Crystal	Space group	System	lab value	Method	Remark	Maximum zone-center phonon frequency (no LO-TO splitting) [1/cm]
InAlO3	R3m	+0.8% uniaxial strain along [0001]	-	GGA-PBE	without LO-TO splitting	621
CaAl2HfO6	P4/mmm	-	-	GGA-PBE	without LO-TO splitting	811
tetragonal hafnium oxide	-	uniaxially strained by +3% along [001], zero transverse strain	unstrained HfO2 (P21/c): highest zone-centre phonon 773 cm⁻¹ (Raman scattering)	GGA-PBEsol	without LO-TO splitting	672
Au2CuSn	P4mm	-	-	PET-MAD-S 1.6 (machine-learned potential)	without LO-TO splitting	184
trigonal Te	P3121	-	highest zone-centre phonon 142 cm⁻¹ (crystalline tellurium, Raman scattering)	GGA-PBE	without LO-TO splitting	130
tetragonal palladium(II) fluoride	No. 136	keeping the CoF2 lattice	-	GGA-PBEsol	without LO-TO splitting	597
SnAl2HfO6	P4/mmm	-	-	r2SCAN+rVV10	without LO-TO splitting	859
hexagonal tungsten carbide	No. 187	-	-	PET-OMat-S (machine-learned potential)	without LO-TO splitting	613
rhombohedral Hf1 Li1 Mo1 Na1 O6	No. 146	-	-	PET-MAD-S 1.6+D3(BJ) (machine-learned potential)	without LO-TO splitting	890
rhombohedral bismuth telluride	No. 166	-	highest zone-centre phonon 134 cm⁻¹ (tetradymite, Raman spectroscopy)	PET-OMAD-S+D3(BJ) (machine-learned potential)	without LO-TO splitting	138
CuSnS2	P4mm	-	-	DFT-LDA	without LO-TO splitting	325
ZrGa2-type TiAl2	-	+1% [010] uniaxial strain	-	EAM (force field)	without LO-TO splitting	399
cubic aluminum phosphide	-	biaxial ε∥ = +2%, (111) plane	unstrained AlP (F-43m): zone-centre TO phonon 54.6 meV, or 440 cm⁻¹ (300 K)	GGA-PBEsol	without LO-TO splitting	425
hexagonal Ca1 Hg1 O1 S1	No. 186	biaxial ε∥ = +1.6%, (0001) plane	-	r²SCAN	without LO-TO splitting	520
hafnium nitride iodide	-	ultrathin sheet, ε_biax = +2% in plane	-	PET-OMat-S+D3(BJ) (machine-learned potential)	without LO-TO splitting	667
hexagonal Ag1 As1 Ca1	No. 194	-	-	r²SCAN	without LO-TO splitting	236
trigonal Al2 B3 Ga1 Sb6	No. 156	-	-	GGA-PBEsol	without LO-TO splitting	553
CdZn2O3	P63mc	+2.4% uniaxial strain along [0001], other dimensions held	-	PET-OMAD-S (machine-learned potential)	without LO-TO splitting	548
monoclinic Cd1 O3 S1 Zn3	No. 6	biaxial ε∥ = +1.5%, (001) plane	-	r²SCAN	without LO-TO splitting	538
defect chalcopyrite mercury indium selenide	-	biaxial ε∥ = +0.75%, (001) plane	-	PET-MAD-S 1.6 (machine-learned potential)	without LO-TO splitting	211
tetragonal Co1 Mn1 Ni3 Pd3	No. 115	-	-	PET-OMat-S (machine-learned potential)	without LO-TO splitting	247
orthorhombic Ca1 O4 Zn3	No. 38	-	-	GGA-PBE	without LO-TO splitting	563
Mo1 Se1 Te1	-	ultrathin sheet	-	PET-OMat-S (machine-learned potential)	without LO-TO splitting	316
zinc-blende CuCl	F-43m	-	highest zone-centre phonon 166 cm⁻¹ (4.2 K, inelastic neutron scattering)	GFN1-xTB (tight binding)	without LO-TO splitting	218